Simulation summary

Calculations on CoRuSc4 (P4/mmm) with SevenNet-0 (machine-learned potential) yield a bulk modulus K of 68 GPa.
With optB88-vdW, we obtain for AuSeTl (P4/nmm) (remark: doubtful: it relaxed to a cell whose proportions differ from the given one's by over 8%) a bulk modulus K of 38 GPa.
With MACE-MPA-0 (machine-learned potential), we obtain for Al2O2ScY5 (Amm2) a bulk modulus K of 71 GPa.
With HSE, we obtain for Cd2CsLi2RbTe4 (C222) a bulk modulus K of 18 GPa.
Calculations on GaNiPdRh (F-43m) with PET-OMat-S (machine-learned potential) yield a bulk modulus K of 180 GPa.
With SevenNet-0 (machine-learned potential), we obtain for Hf4NiSb (P4/mcc) a bulk modulus K of 129 GPa.
With r²SCAN, we obtain for CoGe2Pt2Ru (P-6m2) a bulk modulus K of 222 GPa.
Calculations on CoNi2Si4V2 (P3m1) with GGA-PBEsol yield a bulk modulus K of 179 GPa.
With PET-OMat-S (machine-learned potential), we obtain for GaNaS2 (I-42d) a bulk modulus K of 35 GPa.
With r²SCAN+D3(BJ), we obtain for Mo2NbSe8W (P3m1) a bulk modulus K of 51 GPa.
With GGA-PBEsol, we obtain for AlCo4Mn2Sn (R-3m) a bulk modulus K of 203 GPa.
Calculations on GeRh7 (Pmm2) with MACE-MPA-0 (machine-learned potential) yield a bulk modulus K of 258 GPa.
Calculations on Ni2Si2TiZr (P-4m2) with GGA-PBEsol yield a bulk modulus K of 164 GPa.
Calculations on RhGa2 (P4/mmm) with MACE-MPA-0 (machine-learned potential) yield a bulk modulus K of 121 GPa.
Calculations on CsAgCdTe2 (I-4m2) with BLYP yield a bulk modulus K of 17 GPa.
Calculations on ScZrTaO6 (P-31c) with r²SCAN yield a bulk modulus K of 179 GPa.
Calculations on Cl6CrCs2In (Fm-3m) with GGA-PBEsol (remark: not the ground state) yield a bulk modulus K of 23 GPa.
Calculations on Al3Ga2InP6 (P3m1) with GFN1-xTB (tight binding) yield a bulk modulus K of 71 GPa.
With GGA-PBEsol, we obtain for Co4Sc5Si (P4/mmm) a bulk modulus K of 116 GPa.
Calculations on AlInS2Te2Zn (C2) with PET-MAD-S 1.6 (machine-learned potential) yield a bulk modulus K of 38 GPa.
Calculations on CdSSeSr (R3m) with r²SCAN yield a bulk modulus K of 59 GPa.
With AM05+U, we obtain for BLiN2Zn (I-4m2) a bulk modulus K of 98 GPa.
With r²SCAN, we obtain for La4InGa3O12 (P-1) a bulk modulus K of 170 GPa.
Calculations on Co2Sc3Zn (P4/mmm) with PET-OMat-S (machine-learned potential) (remark: not the ground state) yield a bulk modulus K of 97 GPa.
Calculations on CdS2Se2Zn3 (Cmm2) with MACE-MPA-0 (machine-learned potential) yield a bulk modulus K of 57 GPa.
With MACE-MPA-0 (machine-learned potential), we obtain for FeSi2 (I4/mmm) (remark: doubtful: the cell is unstable against strain in DFT) a bulk modulus K of 161 GPa. As measured, FeSi2 (Cmce) has a bulk modulus of 243.5 GPa.
Calculations on FeO4V-IV with SevenNet-l3i5 (machine-learned potential) yield a bulk modulus K of 168 GPa. When FeO4V (P2/c) is measured, the bulk modulus is 174 GPa (high-pressure powder XRD).
Calculations on GeRu3Si2Ti3 (P-62m) with SevenNet-0 (machine-learned potential) yield a bulk modulus K of 161 GPa.
Calculations on RbKLiP (P63mc) with PET-OMat-S (machine-learned potential) (remark: doubtful: it relaxed to a cell whose proportions differ from the given one's by over 8%) yield a bulk modulus K of 10 GPa.
With SevenNet-0 (machine-learned potential), we obtain for AsP2Sb5Ti8 (Fmm2) (remark: doubtful: it relaxed to a cell whose proportions differ from the given one's by over 8%) a bulk modulus K of 95 GPa.
With MACE-MPA-0 (machine-learned potential), we obtain for Al5As7Ga3P (R3m) a bulk modulus K of 79 GPa.
Calculations on C2In2TaTi3 (P3m1) with r²SCAN yield a bulk modulus K of 151 GPa.